Compound  Symmetry  Case  Functional  Remark  Result  measured
CaCdO₂ (calcium cadmium oxide)  P4/mmm, tetragonal  (001)-plane biaxial strain: +2.4%  LDA  without LO-TO splitting  top optical phonon 443 cm⁻¹  -
Zn₂GaAl₃O₈ (zinc gallium aluminum oxide)  Cm, monoclinic  +3% axial strain in the [010] direction  LDA  doubtful  hole mass (harmonic mean over directions) 1.457 m_e  -
beta-quartz GeO₂  -  -  PBE  -  lattice constant a 5.426 Å; lattice constant c 5.941 Å; density 3.441 g/cm³; mean distance to the nearest neighbour 1.750 Å  GeO2 (tetragonal, P42/mnm): density 6.24 g/cm³
BrCdSbSn  Pmmn, orthorhombic  -  SevenNet-l3i5 (machine-learned potential)  -  lowest optical phonon at the zone centre (negative if imaginary) -34.33 cm⁻¹  -
GeO₄Si  F4̄3m, cubic  -  MS2  -  volume 19 Å³ per atom  -
rhombohedral Sb  R-3m  -1.5% biaxial strain in the (0001) plane  PBEsol  -  lowest optical phonon at the zone centre (negative if imaginary) 104.0 cm⁻¹  -
Ge₂SSe₃  C2, monoclinic  -0.8% axial strain in the [001] direction  r²SCAN  -  lowest optical phonon at the zone centre (negative if imaginary) 57.44 cm⁻¹; mean electronic relative permittivity 6.265; long-wavelength refractive index (mean over directions) 2.503  -
Fe3Co7  Amm2  -2% biaxial strain in the (001) plane  PBEsol  doubtful  net moment 1.6 μB per atom  -
EuGe₂P₂  P4₂mc, tetragonal  -  PBE+U  -  largest spin moment on one atom 6.740 μB  -
In₂SSe  -  two-dimensional crystal, uniaxially strained in-plane by +1%, normal to a shortest lattice vector  PBE0@PBE  -  ionization potential 7.0 eV  -
BaPbSn₂O₆ (barium lead tin oxide)  Amm2, orthorhombic  (001)-plane biaxial strain: +1%  SevenNet-l3i5 (machine-learned potential)  -  volume 15 Å³ per atom  -
SiO2  P3121  at 9 GPa  BKS (force field)  -  volume 11 Å³ per atom  SiO2 (P3121) at ambient pressure: volume 12.62 Å³/atom (diffraction)
Mo4S3Se2Te3  Pm  -  PET-OMAD-S+D3(BJ) (machine-learned potential)  -  volume 19 Å³ per atom  -
InAlPAs  R3m  +2% biaxial strain in the (0001) plane, other dimensions held  PET-OMAD-S+D3(BJ) (machine-learned potential)  without LO-TO splitting  top optical phonon 366 cm⁻¹  -
BaO₁₂P₄Sr  P2/m, monoclinic  -  PBE  -  calculated band gap 5.3 eV  -
Ni₂AlFe intermetallic  P4/mmm, tetragonal  -  PBE  -  lowest optical phonon at the zone centre (negative if imaginary) 158.8 cm⁻¹  -